PBE+U predicts that BaCoNiF₆ (Cc, No. 9) has a volume of 15.8 Å³/atom. DFT (r2SCAN) gives CdMnSe2 (Pm) (+3% biaxial strain in the (100) plane) an electron effective mass of 0.16 m_e. DFT (PBEsol) predicts that Li₄YVO₆ (C2, No. 5) has a formation energy of -2.53 eV/atom. EAM (force field) predicts that Pt₃NiAl₄ (R3, No. 146) (+0.5% biaxial strain parallel to (0001)) has an energy relative to the unstrained cell of 0.247 meV/atom and a mean in-plane stress, positive in tension of 0.624 GPa. DFT (PBEsol) gives Hg₄Se₃S (P4̄3m, No. 215) a volume of 28.1 Å³/atom. GW (G₀W₀@PBE) gives ZrGeSi₂O₈ (C2/m, No. 12) a calculated band gap of 5.00 eV. DFT-LDA predicts that InGa₂As₂Sb (Imm2, No. 44) (-2% biaxial strain parallel to (001)) has a volume of 25.2 Å³/atom. hybrid DFT (HSE06) gives Cu₂HOI (Pnma, No. 62) a calculated smallest direct gap of 2.316 eV. DFT (PBEsol) predicts that HgZnSe2 (P3m1) has a formation energy of -0.41 eV/atom. DFT (PBEsol) predicts that zinc-blende SnGe has a volume of 28.8 Å³/atom. DFT (PBE) predicts that an isolated sheet of Ta₂PdS₆ has a work function of 5.46 eV. hybrid DFT (HSE06) predicts that a sheet of CoCl2 (+2.4% biaxial strain in its plane) has a magnetic moment of 1.00 μB/atom. PW91 gives antifluorite magnesium plumbide (+1.5% uniaxial strain parallel to [001]) a density of states within about 0.2 eV of the Fermi level of 0.098 states/eV per atom, an energy relative to the unstrained cell of 0.954 meV/atom and a uniaxial stress, positive in tension of 0.645 GPa. DFT (r2SCAN) predicts that Hf₃NbO₈ (P4̄m2, No. 115) has a volume of 10.8 Å³/atom. DFT (r2SCAN) gives L12 NiPt₃ (Pm3̄m, No. 221) a density of states within about 0.2 eV of the Fermi level of 1.327 states/eV per atom, a spin polarisation near the Fermi level of -47.57 % and a largest spin moment on one atom of 1.049 μB. DFT (PBEsol) predicts that Cu2AgSn (Fm-3m) has a formation energy of 0.03 eV/atom. PET-OMat-S (machine-learned potential) predicts that Sb₂S₂Te (I4/mmm, No. 139) has a formation energy of 0.00 eV/atom. DFT (r2SCAN) gives HfNbC₂ (R3̄m, No. 166) a volume of 11.8 Å³/atom. DFT (PBEsol) gives MgCo₂O₃ (P3m1, No. 156) a magnetic moment of 0.96 μB/atom. DFT (PBEsol) predicts that Be₂Os (P6₃/mmc, No. 194) has a density of 12.12 g/cm³, a mean distance to the nearest neighbour of 2.264 Å, a lattice constant a of 4.336 Å, a lattice constant c of 7.010 Å and a mean distance from the Os site to its 16 nearest neighbours of 2.560 Å. revPBE predicts that Sn₂GeSiO₈ (Pmmm, No. 47) (remark: doubtful: it includes the strain energy of another functional's geometry) has a formation energy of -1.57 eV/atom. DFT-LDA predicts that LiNb2O5 (Cmcm) (on the lattice of LiV2O5) has a mean distance to the nearest neighbour of 1.873 Å and a mean distance from the Nb site to its first shell of neighbours of 1.818 Å. DFT (r2SCAN) predicts that Ca₂In₂O₅ (Ima2, No. 46) (+0.5% biaxial strain parallel to (001)) has a calculated band gap of 1.39 eV. Experimentally, Ni3Fe (Pm-3m) at ambient pressure has a saturation moment per atom of 1.183 μB (magnetic induction). WC gives Ni₃Fe (R3̄m, No. 166) (pressure: 12 GPa) a magnetic moment of 1.06 μB/atom. PET-OMAD-S (machine-learned potential) predicts that Ti₃WSi₈ (Amm2, No. 38) has a shear modulus (Hill average) of 88.47 GPa and a Young's modulus (Hill average) of 220.9 GPa. DFT (PBEsol) gives Si5Ge3 (P-43m) (at 0.5 GPa) a lattice constant a of 5.501 Å, a density of 3.574 g/cm³, a mean distance to the nearest neighbour of 2.370 Å, a shortest distance from Si to its first shell of neighbours of 2.358 Å, a longest distance from Si to its first shell of neighbours of 2.390 Å and a change in volume of -0.570 %. PBE+D3(BJ) gives W₃S₅Se (Cm, No. 8) (+1% biaxial strain parallel to (001)) a volume of 18.1 Å³/atom. DFT (r2SCAN) predicts that Ba₂TiRuO₆ (Fm3̄m, No. 225) has a formation energy of -2.73 eV/atom. DFT (PBEsol) gives Fe₅Ni (C2/m, No. 12) (under uniaxial strain of +2.4% in the [010] direction, other dimensions fixed) a density of states within about 0.2 eV of the Fermi level of 0.983 states/eV per atom, a spin polarisation near the Fermi level of -39.91 %, a largest spin moment on one atom of 2.529 μB and a uniaxial stress, positive in tension of 4.874 GPa. DFT-LDA predicts that HfTi₂SiO₈ (Pm, No. 6) (+3% uniaxial strain parallel to [010]) has an energy relative to the unstrained cell of 10.06 meV/atom and a uniaxial stress, positive in tension of 10.57 GPa. PET-OMAD-S (machine-learned potential) gives MgCdZn2O4 (P3m1) (+2% uniaxial strain along [11-20], other dimensions held) an energy relative to the unstrained cell of 2.572 meV/atom and a uniaxial stress, positive in tension of 3.165 GPa. DFT-LDA gives GeSiC₂ (P3m1, No. 156) (+1% biaxial strain parallel to (0001)) a calculated band gap of 1.62 eV.